{"formula": "Ca2WTeO8", "sg": "I-4", "xc": "GGA-PBEsol", "mean atomic volume [Å³/atom]": 12.8}
{"formula": "KGaF4", "sg": "I-4m2", "expt.": "KGaF4 (Pnma): volume 14.56 Å³/atom (diffraction)", "xc": "PET-MAD-S 1.6 (machine-learned potential)", "mean atomic volume [Å³/atom]": 15.7}
{"formula": "CuIO3", "sg": "P63", "xc": "GGA-PBEsol", "mean atomic volume [Å³/atom]": 14.0}
{"formula": "Ni2Al", "sg": "P-3m1", "xc": "r²SCAN", "mean atomic volume [Å³/atom]": 11.2}
{"formula": "HfTaN2", "sg": "Amm2", "xc": "r²SCAN", "mean atomic volume [Å³/atom]": 11.1}
{"formula": "Al3P2As", "sg": "P3m1", "xc": "GGA-PBEsol", "mean atomic volume [Å³/atom]": 21.3}
{"formula": "In2GaAlP2As2", "sg": "P1", "xc": "GGA-PBE", "mean atomic volume [Å³/atom]": 24.9}
{"formula": "Cs2InGaSe4", "sg": "I-42m", "xc": "LDA", "mean atomic volume [Å³/atom]": 30.1}